Task: estimate the LDA result for InNi4Lu [F-43m].
Answer: energy of formation -0.5 eV/atom

Task: estimate the GGA-PBEsol result for Ga2InN2As [Imm2] (-0.75% (001) biaxial strain).
Answer: theoretical band gap 0.0 eV

Task: estimate the r²SCAN result for Nb4AuAlC2 [P-6m2].
Answer: energy of formation -0.6 eV/atom

Task: estimate the HSE result for Ga2In3P3As2 [Imm2] (+2% (001) biaxial strain, out-of-plane dimension fixed).
Answer: lowest optical phonon at the zone centre (negative if imaginary) 54.50 cm⁻¹

Q: What does r2SCAN+D3(BJ) give for AsPO4 [Cmcm]?
A: The energy of formation is -1.8 eV/atom.

Q: What does SG4 give for CaZnSe2 [R-3m]?
A: The mean electron mass is 0.33 m_e.

Task: estimate the LDA result for CrTiZr2Hf4N4 [Imm2] (remark: doubtful: it includes the strain energy of another functional's geometry).
Answer: energy of formation -1.4 eV/atom

Task: estimate the PET-OMAD-S (machine-learned potential) result for TaNbAsBi [Pmm2].
Answer: shear modulus (Hill average) 62.47 GPa, Young's modulus (Hill average) 163.2 GPa, Poisson's ratio (Hill average) 0.306, longitudinal speed of sound in a polycrystal 4.376 km/s, transverse speed of sound in a polycrystal 2.312 km/s and elastic Debye temperature 284.4 K

Q: What does PET-OMAD-S (machine-learned potential) give for Ru3Cu3NbTa [P4mm]?
A: The volume is 14 Å³/atom.

Q: What does AM05 give for Ir4Fe [R-3m]?
A: The net moment is 0.5 μB/atom.

Task: estimate the rSCAN result for Li5BrI4 [I4/mmm] (remark: doubtful: it includes the strain energy of another functional's geometry).
Answer: energy of formation -1.5 eV/atom

Q: What does GGA-PBEsol give for molybdenum(VI) oxide [P6_3] (+1.2% (10-10) biaxial strain)?
A: The theoretical band gap is 2.1 eV.
Measurements on unstrained MoO3 (orthorhombic alpha-MoO3, Pnma) find a band gap of 3.2 eV.

Q: What does RS-DDH give for SiGe2S6 [Fdd2]?
A: The theoretical smallest direct gap is 4.098 eV.

Task: estimate the GGA-PBEsol result for β-MoSi2 [P6222] (+2.4% biaxial strain in the (10-10) plane, other dimensions held).
Answer: energy relative to the unstrained cell 25.26 meV/atom and mean in-plane stress, positive in tension 12.03 GPa

Task: estimate the GGA-PBEsol result for Ba3S2Se [P-3m1].
Answer: theoretical smallest direct gap 2.053 eV

Task: estimate the r²SCAN result for MoTi2In [P4/mmm].
Answer: resistivity times mean free path, ρλ (in the basal plane) 14.73 10⁻¹⁶ Ω m² and resistivity times mean free path, ρλ (along c) 14.74 10⁻¹⁶ Ω m²

Q: What does r²SCAN give for In2Al2N3Sb [Pm] (+3% biaxial strain in the (100) plane)?
A: The density of states within about 0.2 eV of the Fermi level is 0.109 states/eV per atom, the energy relative to the unstrained cell is 18.62 meV/atom and the mean in-plane stress, positive in tension is 5.800 GPa.

Task: estimate the LDA result for NiSi2P3 [Imm2] (+3% axial strain in the [100] direction).
Answer: density of states within about 0.2 eV of the Fermi level 0.276 states/eV per atom and uniaxial stress, positive in tension 3.707 GPa

Task: estimate the SevenNet-0 (machine-learned potential) result for CdMg5O6 [P-6m2].
Answer: energy of formation -2.4 eV/atom

Task: estimate the LDA result for HfHgS2 [P3m1] (remark: doubtful: it includes the strain energy of another functional's geometry).
Answer: energy of formation -1.2 eV/atom

Task: estimate the GGA-PBEsol result for TlGaS2 [I4/mcm].
Answer: density of states within about 0.2 eV of the Fermi level 0.128 states/eV per atom, shear modulus (Hill average) 14.06 GPa, Young's modulus (Hill average) 36.61 GPa, elastic constant C11 62.02 GPa, elastic constant C12 23.56 GPa and elastic constant C13 3.41 GPa

Task: estimate the r2SCAN+D3(BJ) result for platinum diselenide [R-3m].
Answer: lowest optical phonon at the zone centre (negative if imaginary) 178.1 cm⁻¹

Task: estimate the PET-MAD-S 1.6 (machine-learned potential) result for magnesium cyanamide [P6_3/mmc].
Answer: volume 11 Å³/atom

Q: What does r2SCAN+SOC give for Mo2WTaC4 [P3m1]?
A: The volume is 11 Å³/atom.

Task: estimate the r²SCAN result for alpha-scandium.
Answer: resistivity from phonons at 300 K (in the basal plane) 85.30 μΩ cm, resistivity from phonons at 300 K (along c) 34.21 μΩ cm, electron-phonon coupling constant λ 0.629 and electrons' mean free path at 300 K 1.868 nm
When it is measured, the resistivity is 70.9 μΩ cm (in the basal plane, 295 K, handbook value) and the resistivity is 26.9 μΩ cm (α, single crystal, along c, 298 K).

Task: estimate the PET-OMat-S (machine-learned potential) result for Rb2CdThSe4 [P2/m].
Answer: energy of formation -1.3 eV/atom

Task: estimate the HISS result for Cu3CaSi [I4mm].
Answer: volume 17 Å³/atom

Q: What does HSE give for CdRh3 [P6_3/mmc]?
A: The energy of formation is 0.0 eV/atom.

Q: What does GGA-PBEsol give for W2VN3 [Cm]?
A: The density of states within about 0.2 eV of the Fermi level is 0.504 states/eV per atom, the shear modulus (Hill average) is 230.1 GPa, the Young's modulus (Hill average) is 577.2 GPa, the Drude plasma energy (mean over directions) is 6.342 eV, the resistivity times mean free path, ρλ (mean over directions) is 6.684 10⁻¹⁶ Ω m² and the Poisson's ratio (Hill average) is 0.254.

Q: What does r2SCAN+D3(BJ)-ATM give for GaInB2N4 [Amm2] (+3.6% axial strain in the [010] direction)?
A: The energy relative to the unstrained cell is 10.58 meV/atom and the uniaxial stress, positive in tension is 9.551 GPa.

Task: estimate the LDA result for beta-cobalt aluminide.
Answer: volume 11 Å³/atom

Q: What does Stillinger-Weber (force field) give for ZnCd3Te4 [Pmm2]?
A: The volume is 32 Å³/atom.